DFT results

Within DFT (PBE), SnSiGe<sub>2</sub> in R3m, No. 160 (remark: doubtful) is found to have a D(E) averaged from about 0.2 eV below to about 0.2 eV above E<sub>F</sub> of 0.046 states/eV per atom.
Within DFT (PBE), Sb<sub>2</sub>AlGaO<sub>6</sub> in R-3, No. 148 (at 15 gigapascals) is found to have a lattice parameter a of 5.393 angstrom, a c-axis length of 12.71 angstrom, a mass per unit volume of 6.787 g/cm3, an avg. NN distance r<sub>NN</sub> of 1.964 angstrom and a Sb-site bond length averaged over the 3 nearest neighbours of 2.255 angstrom.
tetragonal GeO<sub>2</sub> was studied in DFT (LDA), where its Voigt–Reuss–Hill shear modulus equals 142.6 GPa, its modulus of elasticity (Hill average) equals 359.9 GPa, its elastic stiffness coefficient c<sub>11</sub> equals 325.2 GPa, its elastic stiffness coefficient c<sub>12</sub> equals 196.0 GPa and its elastic stiffness coefficient c<sub>13</sub> equals 178.3 GPa. Experiment gives GeO2 (P42/mnm) a shear modulus of 150 GPa (tetragonal, isotropic average), a Young's modulus of 378 GPa (tetragonal, isotropic average), a C11 of 337.2 GPa (rutile structure, 298 K), a C12 of 188.2 GPa (single crystal, ultrasonics) and a C13 of 187.4 GPa (rutile structure, 298 K).
PtIr3SiGe3 in Pm was studied in DFT (PBEsol) (remark: doubtful: it includes the strain energy of another functional's geometry), where its formation enthalpy equals -0.49 eV/atom.
Within GFN1-xTB (tight binding), Al<sub>5</sub>P<sub>2</sub>As<sub>2</sub>Sb in I-4m2, No. 119 is found to have a volume of 22.2 Å^3/atom.
Within GW (G0W0 from PBEsol), ZrPtS<sub>4</sub> in P2/m, No. 10 ((100) biaxial strain, ε = -3%) is found to have a computed E<sub>g</sub> (direct) of 1.320 eV.
Within MACE-MPA-0 (machine-learned potential), NiHgAl4 in R-3m (-1% biaxial strain in the (0001) plane) is found to have an energy difference ΔE with respect to the unstrained lattice of 1.663 meV per atom and a ⟨σ<sub>∥</sub>⟩ (tension positive) of -1.511 GPa.
W<sub>2</sub>MoS<sub>3</sub>Se<sub>3</sub> in Cm, No. 8 ((001) biaxial strain, ε = +0.8%) was studied in PET-OMat-S+D3(BJ) (machine-learned potential), where its energy difference ΔE with respect to the unstrained lattice equals 0.931 meV per atom and its ⟨σ<sub>∥</sub>⟩ (tension positive) equals 0.985 GPa.
Cu<sub>2</sub>CoSnSe<sub>4</sub> in Fmm2, No. 42 was studied in DFT (LDA), where its longest Cu bond length in the first coordination shell equals 2.353 angstrom.
vacancy-ordered double perovskite K<sub>2</sub>SnBr<sub>6</sub> in Fm-3m, No. 225 was studied in DFT (PBEsol), where its computed E<sub>g</sub> (direct) equals 1.033 eV.
Nd3Fe3Si8 in Immm was studied in DFT (PBE), where its formation enthalpy equals -0.44 eV/atom.
Within DFT (PBEsol), Pb<sub>2</sub>ZrTiO<sub>6</sub> in P4mm, No. 99 (at 2.5 gigapascals) is found to have an enthalpy difference with respect to the P4/mmm structure of -32.47 meV per atom.
Within MACE-MPA-0 (machine-learned potential), CsCl-type PdMg in Pm-3m is found to have a volume of 16.1 Å^3/atom. In the lab, it shows a volume of 15.19 Å³/atom (diffraction).
Ge was studied in WC (remark: without LO-TO splitting), where its highest-frequency Γ mode without LO–TO splitting equals 286 cm^-1. Experimentally, it has a highest zone-centre phonon of 301 cm⁻¹ (Raman spectroscopy).
TaNbO<sub>4</sub> in Cmmm, No. 65 (at 3 gigapascals) was studied in DFT (PBEsol), where its longest O bond length in the first coordination shell equals 2.066 angstrom and its volumetric strain equals -1.113 %.
An ultrathin sheet of CrPSe<sub>4</sub> (biaxial in-plane strain ε = +1.5%) was studied in DFT (PBEsol), where its net spin moment equals 0.50 Bohr magnetons per atom.
CoCu in Pm-3m, No. 221 was studied in DFT (PBEsol), where its net spin moment equals 0.72 Bohr magnetons per atom.
Within DFT (PBE), FeI<sub>3</sub>O<sub>9</sub> in P6<sub>3</sub>, No. 173 (remark: not the ground state) is found to have a volume of 15.7 Å^3/atom.
Within PET-OMat-S (machine-learned potential), Mn<sub>2</sub>STe in R-3m, No. 166 (remark: not the ground state) is found to have a lowest optical phonon frequency at Γ (imaginary shown as negative) of 92.59 cm^-1.
cubic CsPbBr<sub>3</sub> in Pm-3m, No. 221 (ε_[111] = +0.8%, uniaxial) was studied in PW91, where its volume equals 43.3 Å^3/atom. Experimentally, unstrained CsPbBr3 (Pm-3m) has a volume of 40.45 Å³/atom (diffraction).
Within MACE-MPA-0 (machine-learned potential), Mn<sub>3</sub>Ni<sub>3</sub>Sn<sub>2</sub> in Pm, No. 6 is found to have a Voigt–Reuss–Hill shear modulus of 46.45 GPa, a modulus of elasticity (Hill average) of 121.5 GPa, a Hill-averaged Poisson ratio of 0.308, a polycrystalline longitudinal sound velocity of 4.454 km s⁻¹, a polycrystalline shear wave velocity of 2.348 km s⁻¹ and a Debye temperature (elastic) of 322.4 K.
Fe<sub>6</sub>PdNi in P4/mmm, No. 123 was studied in DFT (PBEsol), where its volume equals 11.7 Å^3/atom.
Within BLYP, WMoS4 in P-6m2 (at 6 GPa) is found to have a computed E<sub>g</sub> (direct) of 1.692 eV. As measured, WMoS4 (alloy, P63/mmc) at ambient pressure has a smallest direct gap of 1.85 eV (photoluminescence).
Within DFT (PBE), SrGa2P2 in P63/mmc is found to have a bulk modulus B of 59 GPa.